Comparing methods with experiment: band gap

LuFe2Ge2 (I4/mmm). Calculations give 0.00 eV with r2SCAN. In the lab it is 0 eV (metallic, no gap).

SiO2 (P3121). Calculations give 5.71 eV with PBE, 6.28 eV with PBE+D3, 7.87 eV with HSE06@PBE, 9.02 eV with GW (G0W0 from PBE), 5.72 eV with PBEsol, 5.76 eV with LDA, 7.87 eV with HSE06 and 6.60 eV with r2SCAN. Measurements give 9.0 eV (quartz, approximate).

SrGeO3 (Pm-3m). Calculations give 2.57 eV with GW (G0W0 from r²SCAN), 0.55 eV with LDA, 3.04 eV with HISS, 0.00 eV with PBE, 0.23 eV with PBEsol, 0.95 eV with r2SCAN, 2.01 eV with HSE06 and 0.12 eV with revPBE+D3. Experiment gives 2.7 eV (cubic perovskite) and 2.8 eV (cubic perovskite).

La2Rh3Ge5 (Ibam). Calculations give 0.00 eV with r2SCAN. In the lab it is 0 eV (a metal, no gap).

NaZn13-type BaCu13. Calculations give 0.00 eV with r²SCAN+rVV10 and 0.00 eV with r2SCAN. In the lab it is 0 eV (a metal, no gap).

SrAg2SiS4 (I-42m). Calculations give 1.74 eV with HSE06, 2.23 eV with DD-r²SCANH with spin-orbit coupling, 1.16 eV with r2SCAN, 1.13 eV with r²SCAN+rVV10, 2.27 eV with DD-RSH-CAM with spin-orbit coupling, 1.91 eV with G0W0 with spin-orbit coupling, 0.66 eV with PBE and 2.02 eV with TASK. In the lab it is 2.08 eV (tetragonal Ag2BaGeS4 type, powder, diffuse reflectance).

LaGe (Pnma). Calculations give 0.00 eV with PBE, 0.00 eV with HSE06, 0.00 eV with r²SCAN+SOC, 0.00 eV with OFR2, 0.00 eV with r2SCAN, 0.00 eV with LDA, 0.00 eV with PBEsol and 0.00 eV with r²SCAN+rVV10. Experiment gives 0 eV (a metal, no gap).

Ce3Si2S8Cl (C2/c). Calculations give 3.76 eV with HSE06 and 0.98 eV with r2SCAN. Experiment gives 2.77 eV (monoclinic).

Chevrel-phase LaMo6S8. Calculations give 0.00 eV with PBE and 0.00 eV with r2SCAN. Experiment gives 0 eV (Chevrel, a metal, no gap).

α-SnS (Pnma). Calculations give 0.58 eV with PBEsol, 1.17 eV with r2SCAN, 0.91 eV with PBE, 1.06 eV with GW (G0W0 from PBE), 0.73 eV with LDA, 1.07 eV with GW (G0W0 from PBEsol), 1.19 eV with HSE06 and 1.33 eV with mBJ. Experiment gives 1.08 eV (300 K, optical absorption), 1.09 eV (orthorhombic, 300 K), 1.1 eV and 1.01 eV (powder, diffuse reflectance spectroscopy).

AgCNO (Cmcm). Calculations give 3.20 eV with HSE06, 3.61 eV with GW (G0W0 from r²SCAN), 3.49 eV with GW (G0W0 from PBE), 1.73 eV with LDA, 4.02 eV with PBE0, 1.87 eV with PBEsol+D3, 3.79 eV with HISS and 2.21 eV with r2SCAN. Measurements give 4.0 eV (optical gap, optical).

B2 TlCl. Calculations give 2.19 eV with PBE, 2.73 eV with HSE06, 1.86 eV with PW91, 2.03 eV with rev-vdW-DF2, 2.51 eV with r2SCAN, 1.56 eV with LDA, 1.76 eV with r²SCAN+rVV10, corrected for spin-orbit coupling and 3.58 eV with PBE0. Experiment gives 3.22 eV (indirect), 3.2 eV (cubic) and 3.25 eV (CsCl structure, 4.2 K, indirect, X6+ to R6-).